{"formula": "F6SbTl", "sg": "R-3", "xc": "DFT-LDA", "remark": "doubtful", "hole mass (harmonic mean over directions) [m_e]": 8.372}
{"formula": "Li2SiTe3", "sg": "Imm2", "xc": "hybrid DFT (HSE06)", "remark": "without LO-TO splitting", "highest zone-center phonon frequency [cm-1]": 405}
{"formula": "MnFe3C4 (manganese iron carbide)", "sg": "Pmm2", "case": "on the lattice of MnFe3B4", "xc": "DFT (PBEsol)", "remark": "doubtful: a control may not isolate what it is meant to, or may not be quite as described", "density of states within about 0.2 eV of the Fermi level [states/eV per atom]": 0.601, "spin polarisation near the Fermi level [%]": -30.28, "largest spin moment on one atom [μB]": 1.830, "magnetocrystalline anisotropy (positive for an easy axis) [meV/atom]": 0.026, "magnetocrystalline anisotropy per volume (positive for an easy axis) [MJ/m³]": 0.531, "orbital moment of the most magnetic element [μB]": -0.011}
{"formula": "NaGaS2 (sodium gallium sulfide)", "sg": "I-42d", "case": "on the lattice of AgGaS2", "xc": "TASK", "calculated band gap [eV]": 4.99}
{"formula": "ordered Sn0.5Ge0.125Si0.375", "sg": "P3m1", "xc": "MACE-MPA-0 (machine-learned potential)", "lowest optical phonon at the zone centre (negative if imaginary) [cm⁻¹]": 38.58}
{"formula": "oxygen", "sg": "I4/mmm", "case": "at 4 GPa", "xc": "vdW-DF2", "density of states within about 0.2 eV of the Fermi level [states/eV per atom]": 0.444, "mean Fermi velocity [10⁵ m/s]": 4.953}
{"formula": "BaSb3 (barium antimonide)", "sg": "P2_1/c", "case": "at 4 GPa", "xc": "DFT (r2SCAN)", "remark": "doubtful: the cell's symmetry or starting geometry may have kept it from a lower structure", "volume [Å³/atom]": 31.5}
{"formula": "Co-Ni compound CoNi3", "sg": "I4/mmm", "xc": "DFT (r2SCAN)", "volume [Å³/atom]": 10.5}
{"formula": "CHf4O", "sg": "Pmmm", "xc": "DFT (PBEsol)", "density of states within about 0.4 eV of the Fermi level [states/eV per atom]": 0.448, "energy relative to the I41md order [meV/atom]": 12.44}
{"formula": "Au-Ag-Cu-Sn compound AuAg4CuSn4", "sg": "Pm", "xc": "DFT (PBEsol)", "shortest distance from Ag to its first shell of neighbours [Å]": 2.680, "longest distance from Ag to its first shell of neighbours [Å]": 3.497}
{"formula": "Cs-In compound CsIn3", "sg": "I-4m2", "case": "-0.5% uniaxial strain along [001]", "experimental value": "unstrained CsIn3 (I-4m2): volume = 34.77 Å³/atom (diffraction)", "xc": "PET-OMAD-S (machine-learned potential)", "volume [Å³/atom]": 34.5}
{"formula": "Mo-Ru-Co compound MoRuCo2", "sg": "I4/mmm", "xc": "SevenNet-0 (machine-learned potential)", "remark": "doubtful: it relaxed to a cell whose proportions differ from the given one's by over 8%", "volume [Å³/atom]": 12.6}
{"formula": "SrGaAlSe4 (strontium gallium aluminum selenide)", "sg": "P4/nbm", "xc": "r²SCANh", "calculated smallest direct gap [eV]": 3.152}
{"formula": "TiVMo2O6 (titanium vanadium molybdenum oxide)", "sg": "R3", "xc": "DFT (r2SCAN)", "lattice constant a [Å]": 4.900, "lattice constant c [Å]": 15.14, "density [g/cm³]": 6.119, "mean distance to the nearest neighbour [Å]": 2.001, "shortest distance from Ti to its first shell of neighbours [Å]": 1.965, "longest distance from Ti to its first shell of neighbours [Å]": 2.109}
{"formula": "Pb4Se2SnTe3", "sg": "Imm2", "case": "+4.5% biaxial strain in the (010) plane", "xc": "hybrid DFT (HSE06)", "volume [Å³/atom]": 34.7}
{"formula": "HgZnSe2", "sg": "Cm", "case": "Pm order with 50% unlike pairs", "xc": "PET-OMat-S (machine-learned potential)", "energy relative to the R3m order [meV/atom]": 0.024}
{"formula": "CHF3", "sg": "P6_3", "case": "at 3 GPa", "xc": "DFT-LDA", "calculated band gap [eV]": 9.40}
{"formula": "B8 aluminum arsenide", "xc": "DFT-LDA", "density of states within about 0.2 eV of the Fermi level [states/eV per atom]": 0.197, "mean Fermi velocity [10⁵ m/s]": 6.961}
{"formula": "Cr3NbHf2N6 (chromium niobium hafnium nitride)", "sg": "P3m1", "xc": "DFT (PBEsol)", "density [g/cm³]": 9.741, "mean distance to the nearest neighbour [Å]": 2.115, "lattice constant a [Å]": 3.074, "lattice constant c [Å]": 14.37, "mean distance from the Hf site to its 6 nearest neighbours [Å]": 2.193}
{"formula": "CaCrO2 (calcium chromium oxide)", "sg": "P4/mmm", "xc": "DFT-LDA", "remark": "not the ground state", "density of states within about 0.2 eV of the Fermi level [states/eV per atom]": 0.776, "mean Fermi velocity [10⁵ m/s]": 2.184, "largest spin moment on one atom [μB]": 2.409}
{"formula": "GeSb4S7", "sg": "P-3m1", "xc": "hybrid DFT (HSE06)", "mean electron effective mass [m_e]": 0.22}
{"formula": "Ir5Au", "sg": "Cmmm", "xc": "DFT (r2SCAN)", "longest distance from Au to its first shell of neighbours [Å]": 2.822}
{"formula": "GeSeU", "sg": "I4/mmm", "case": "+1.5% uniaxial strain along [001]", "xc": "DFT (PBEsol)", "net magnetic moment [μB/atom]": 0.63}
{"formula": "Fe-Co-Ni compound Fe3CoNi8", "sg": "Cmmm", "xc": "MEAM (force field)", "lowest optical phonon at the zone centre (negative if imaginary) [cm⁻¹]": 112.5}